Sr2CaO3 (P-3m1), F substituting for O (next to 3 Ca and 3 Sr), under -2.4% of biaxial strain in the (0001) plane ({111} on the underlying cubic axes), 1 in 12 | PBE | unit-cell edge length a 3.508 Å | length of lattice vector c 8.958 Å | mean dopant–neighbour distance over the 6 closest atoms 2.578 Å | volume change per atom 0.164 %
HgZnSeTe (No. 160), copper incorporated on the zinc sublattice (CuZn), substitution level 1/7 | PBE | calculated energy of the lowest unoccupied state relative to the highest occupied state 0.000 eV
WAsBr (No. 186), free-standing 2D crystal, 3 monolayers | rev-vdW-DF2 (remark: doubtful) | work function Φ 6.00 eV
W2Se3S (Cm), sheet, 1 layer | PET-OMAD-S+D3(BJ) (machine-learned potential) | energy of cleavage 0.91 J/m^2
rutile HfO$_{2}$, (001) facet, 8.0 Å thick layer | HSE06 | calculated energy band gap 4.55 eV [lab value: bulk HfO2 (monoclinic, P21/c): band gap = 5.7 eV]
BaAg$_{2}$SnS$_{4}$ (barium silver tin sulfide) (No. 23), (001) facet, 12.5 Å thick layer | HSE06@PBE | calculated energy band gap 1.87 eV [lab value: bulk BaAg2SnS4 (I222): band gap = 1.77 eV (powder, UV-Vis-NIR diffuse reflectance)]
Mn (No. 225), (001) facet, 14.0 Å thick layer | PBEsol (remark: doubtful) | work function Φ 4.40 eV [lab value: Mn (I-43m): work function = 3.8 eV (photoelectric)]
fcc Zr, (001) facet, 6.8 Å thick layer | EAM (force field) | surface energy per unit area 1.37 J/m^2 [lab value: Zr (α (hcp), P63/mmc): mean surface energy = 1.9 J/m²]
Hf2Ti5N7 (C2/m) | SevenNet-0 (machine-learned potential) | G$_{H}$ 118.5 GPa | Young's modulus (Voigt–Reuss–Hill average) 311.0 GPa | Poisson's ratio from the Hill-averaged bulk and shear moduli 0.312
GeSiO4 (C2/m), (100) surface, 13.1 Å film | HSE06@PBE | ionization potential 7.80 eV
YSc$_{4}$N$_{5}$ (yttrium scandium nitride) (No. 12), (100) facet, 18.6 Å thick layer | PBEsol | electron affinity 3.61 eV
HgZnSSe (No. 156), neutral selenium antisite on the sulfur site (SeS), 36-atom host supercell | PBE | calculated maximum bandgap in the neighbourhood of the Fermi energy 0.330 eV | calculated energy of the lowest unoccupied state relative to the highest occupied state 0.000 eV
Hf$_{3}$WO$_{8}$ (hafnium tungsten oxide) (No. 65), (100) facet, 10.2 Å thick layer | LDA | work function Φ 4.77 eV
FePd (R-3m), (11-20) surface, 8.0 Å film | EAM (force field) | surface energy per unit area 1.81 J/m^2
MgZn$_{2}$O$_{3}$ (magnesium zinc oxide) (No. 146), indium incorporated on the zinc sublattice (InZn) (site 2 of 2), substitution level 1/8 | PBE (remark: doubtful: it includes the strain energy of another functional's geometry) | ΔE$_{sub}$ 1.19 eV
TiVW2N2 (Imm2), (100) surface, 4.2 Å film | PBE | DOS within ~0.2 eV of E$_{F}$ 0.846 states/eV per atom
HfNbS$_{4}$ (hafnium niobium sulfide) (No. 10) | PET-OMAD-S (machine-learned potential) (remark: doubtful: it includes the strain energy of another functional's geometry) | heat of formation -1.31 eV atom⁻¹
Al4Sb3As (P-43m) | PBEsol | incompressibility 58 GPa
KLi3PbO4 (P-1) | r2SCAN+rVV10 | calculated energy band gap 2.09 eV
TaNbTi$_{6}$Si$_{8}$ (tantalum niobium titanium silicide) (No. 69) | PBE | ρ 5.422 g/cc | average nearest-neighbor distance ⟨d$_{NN}$⟩ 2.602 Å | unit-cell edge length a 7.178 Å | b 8.851 Å | length of lattice vector c 15.15 Å | average distance from Nb to its 12 nearest neighbors 2.797 Å
intermetallic NiPd (No. 166), (11$\bar{2}$0) facet, 3.9 Å thick layer | LDA | surface energy per unit area 2.38 J/m^2
NbMoS$_{2}$Se$_{2}$ (No. 156), neutral sulfur antisite on the molybdenum site (SMo), 24-atom host supercell | r2SCAN+D3(BJ) | mean radial displacement of the defect's first coordination shell (positive outward) 0.091 Å | maximum host-atom displacement 0.124 Å
GeSb$_{2}$Se$_{2}$Te$_{2}$, neutral tellurium antisite on the selenium site (TeSe) (3-fold site) in a sheet, 28 atoms per supercell, pure elements as reference | PBEsol (remark: doubtful: it includes the strain energy of another functional's geometry) | ΔE$_{f}$ 0.10 eV
intermetallic WMo$_{6}$ (No. 148), (11$\bar{2}$0) facet, 5.9 Å thick layer | r²SCAN | work function Φ 4.26 eV